Simulation summary

formula	space group	system	observed	theory	computed band gap [eV]
MgZnSnO4	#8	-	-	r²SCAN0	4.7
MgHg3Se2Te2	#65	-	-	optB88-vdW	0.0
MnAu8Cu2	#12	-	-	PBEsol+DMFT	0.0
Ir3Rh	I4/mmm	-	-	PBEsol+DMFT	0.0
TaMoRh2	P4/mmm	at 2.5 GPa	-	DFT-PBEsol	0.0
RbCu4Bi3	P4/mmm	-	-	hybrid DFT (HSE06)	0.0
CuWSe4	#13	-	-	DFT (r2SCAN)	0.0
NaCd2InS4	#121	-	-	DFT-PBEsol	1.4
ZrSiO4	Cmmm	-	ZrSiO4 (amorphous): band gap 6.0 eV	GW (G0W0 from HSE06)	3.8
C48H20Cl4	#2	P = 2 GPa	-	rVV10	1.8
AgAlSnS4	#5	-	-	rSCAN	1.3
Pb2Sn2HgS5	Cm	+1.5% biaxial strain in the (001) plane	-	HSEsol	0.9
Co2C	Pbcn	-	-	hybrid DFT (HSE06)	0.0
TaTi2Se4Te2	#156	(0001)-plane biaxial strain: +2%	-	r²SCAN+D3(BJ)	0.0
HfZrMo4O16	#5	P = 20 GPa	-	B3PW91	4.5
Mg5ZnSTe5	P3m1	-	-	hybrid DFT (HSE06)	2.4
Sn2ZrO4	#135	constrained to the Sn2TiO4 lattice	-	B3LYP	2.9
Ti3Co2Si3	#63	-	-	WC	0.0
Y2MgAl	#123	-	-	HSE12	0.0
ZnAsP	#24	-	-	PBEsol+D3	0.5
TiNbTe	#129	constrained to the TiNbSe lattice	-	HSE06+D3(BJ)	0.0
CaCr2S4	#10	parallel spins	-	LDA+U	0.8
Cs2NaCoC6N6	Fm-3m	+2.4% biaxial strain in the (001) plane	-	DFT-PBEsol	4.4
SnHgZn2S4	#121	-	-	DSH	2.0
delafossite YCuO2	#166	(10-10)-plane biaxial strain: -2.4%	unstrained YCuO2 (phase not stated): optical gap 3.5 eV	QSGW	5.1
Hg4SeSTe2	#82	-	-	AM05	0.0
CaSnTeO6	#149	uniaxial strain ε = +1% along [1-100]	-	hybrid DFT (HSE06)	4.6
Ag2ZnSiS4	#7	P = 1.5 GPa	Ag2ZnSiS4 (Pc) at ambient pressure: optical gap 3.28 eV (at an unstated temperature, by diffuse reflectance spectroscopy)	DFT (r2SCAN)	2.3
CuSn2Sb3	#8	(001)-plane biaxial strain: +1%	-	hybrid DFT (HSE06)	0.0
fergusonite lutetium orthoniobate	#15	uniaxial strain ε = +1% along [010]	-	hybrid DFT (HSE06)	5.3
HfTa2N	#129	-	-	hybrid DFT (HSE06)	0.0
BaNiCl6	#166	P = 2 GPa	-	AM05	0.0